Computed values

When Ca2ScO3Cl in P4/nmm, #129 is calculated with r2SCAN+D3(BJ)-ATM, the mean atomic volume is 15.2 Å³ per atom.
When Mo2GeSi3 in P4/nmm is calculated with r2SCAN+D3(BJ)-ATM+SOC, the mean atomic volume is 13.6 Å³ per atom.
We ran hybrid DFT (HSE06) on zircon-type GdAsO4 and found that its mean atomic volume is 13.6 Å³ per atom.
We ran r2SCAN+D3(BJ) on SiP in P-3m1, #164 and found that its mean atomic volume is 20.4 Å³ per atom. In experiments on SiP (Cmc21), the volume is 20.64 Å³/atom (293 K, diffraction).